colusite Cu13Ge3WS16: calculated and measured properties

### Volume
| source | value | notes |
|---|---|---|
| r²SCAN | 17.85 Å³/atom | calculated |
| lab | 18.10 Å³/atom | 293 K, diffraction |